Crystal & Space group & Case & Theory & Result & experiment \\
\hline
zinc-blende CdTe & F-43m & at 1 GPa & r²SCAN+rVV10 & harmonic average of the effective mass of holes over crystal directions 0.206 m_e & CdTe (zincblende, F-43m) at ambient pressure: hole mass 0.66 m_e \\
antiperovskite Sc$_3$SnC & - & - & LDA & theoretical E$_{gap}$ 0.00 eV & - \\
ceria (CeO2) & Fm-3m & at 5 GPa & PBEsol & harmonic average of the effective mass of holes over crystal directions 1.308 m_e & - \\
yttrium hypocarbide & R-3m, No. 166 & +3% biaxial strain in the (0001) plane & LDA & average volume per atom 22.6 Å3/atom & unstrained Y2C (R-3m): volume 22.71 Å³/atom (diffraction) \\
ZrNbMo$_2$ & Fm-3m, No. 225 & - & PBE & average volume per atom 17.7 Å3/atom & - \\
BeTe & F-43m & - & LDA & average volume per atom 21.5 Å3/atom & - \\
delafossite silver indium oxide & R-3m, No. 166 & +1% biaxial strain in the (0001) plane & PBEsol & Hill-averaged shear modulus G$_H$ 31.51 GPa; VRH Young's modulus 86.84 GPa; C11 164.4 GPa; C12 68.30 GPa; C13 86.99 GPa & - \\
dibarium nitride & R-3m, No. 166 & +1% biaxial strain in the (0001) plane & SevenNet-l3i5 (machine-learned potential) & softest optical mode frequency at q = 0 (negative if unstable) 52.96 cm^-1 & - \\